PBE gives Gd2CuO4 [I4/mmm] (-1.5% uniaxial strain along [001]) a highest spin moment of any atom of 6.767 μ_B, a strain energy per atom of 2.176 meV/atom and a uniaxial stress (tension positive) of -3.266 GPa.
PBE gives PtCrO$_2$ [C2/m] (+2% isotropic strain within the (010) plane) a highest spin moment of any atom of 2.614 μ_B.
PBE predicts that HgVLu [Fmm2] (-1% isotropic strain within the (010) plane) has a highest spin moment of any atom of 2.547 μ_B.
PBE gives B20-type MnGe a highest spin moment of any atom of 2.168 μ_B. Experimentally, it has an ordered moment of 1.83 μB (B20 cubic, for Mn, 10 K, neutron powder diffraction).
BLYP predicts that VNa$_2$F$_6$ [C2/m] has a highest spin moment of any atom of 0.781 μ_B.
HSE06 predicts that TaFePb$_2$O$_6$ [P4/mmm] (+0.8% isotropic strain within the (001) plane) (remark: not the ground state) has a highest spin moment of any atom of 4.052 μ_B. Measurements on unstrained TaFePb2O6 (alloy, R3m) find an ordered moment of 3.08 μB (for Fe, 10 K, neutron powder diffraction).
PBE gives FeGeSi [Ima2] (spins alternating (100) planes) a highest spin moment of any atom of 0.003 μ_B.
PBE gives SnReSrBaO$_6$ [P3m1] a highest spin moment of any atom of 0.657 μ_B.
r²SCAN predicts that Mo$_2$VNaO$_8$ [C2/c] has a highest spin moment of any atom of 1.720 μ_B.
PBEsol predicts that a freestanding sheet of WVZr$_2$Se$_8$ (under an in-plane biaxial strain of +1.2%) (remark: not the ground state; doubtful) has a highest spin moment of any atom of 1.238 μ_B.
PBE+U predicts that FeCr$_3$O$_6$ [Cmc2$_1$] has a highest spin moment of any atom of 4.210 μ_B.
PBE+U gives VLaCaO$_4$ [Aem2] a highest spin moment of any atom of 1.840 μ_B.
HSE06 predicts that FeSeO$_4$ [Cmcm] (remark: not the ground state) has a highest spin moment of any atom of 1.871 μ_B.
LDA predicts that Cr$_2$S$_3$ [R-3] (lattice parameters set to Cr$_2$Se$_3$ values) has a highest spin moment of any atom of 3.008 μ_B. When unstrained Cr2S3 (β, R-3) is measured, the ordered moment is 1.36 μB (for Cr, 4.2 K, Cr II site).
PBEsol predicts that Cr$_4$AlCuS$_8$ [F-43m] has a highest spin moment of any atom of 2.678 μ_B. In experiments on Cr4AlCuS8 (F-43m), the ordered moment is 2.2 μB (for Cr, 2 K, powder neutron diffraction).
LDA predicts that SnMnAg$_2$S$_4$ [I-42m] has a highest spin moment of any atom of 3.894 μ_B.
rev-vdW-DF2 gives CdCl2-type CoCl$_2$ (-1.5% isotropic strain within the (0001) plane) a highest spin moment of any atom of 2.472 μ_B, a strain energy per atom of 3.034 meV/atom and a mean biaxial stress (tension positive) of -1.430 GPa. Measurements on unstrained CoCl2 (rhombohedral, R-3m) find an ordered moment of 3.1 μB (for Co, neutron diffraction).
PBEsol gives Mn$_2$NCl [Pm] (remark: doubtful: differences from other cells or methods may come from unequal k-meshes, smearings or other settings) a highest spin moment of any atom of 2.748 μ_B.
LDA predicts that Cd3Pr [R-3m] has a highest spin moment of any atom of 2.211 μ_B.
PBE gives GaFe$_2$Mg$_2$Ca [P2$_1$/m] a highest spin moment of any atom of 2.210 μ_B.
HSE06 gives NaCl-type TbSe a highest spin moment of any atom of 5.923 μ_B. Experimentally, it has an ordered moment of 7.5 μB (for Tb, 4.2 K).
LDA (VWN) predicts that CuLiO$_2$ [R-3m] (remark: not the ground state) has a highest spin moment of any atom of 0.000 μ_B.
PBEsol predicts that NbCrPbSrO$_6$ [F-43m] has a highest spin moment of any atom of 2.542 μ_B.
r²SCAN predicts that Ti$_3$NbO$_8$ [C2/m] (+2.4% isotropic strain within the (001) plane) has a highest spin moment of any atom of 0.269 μ_B.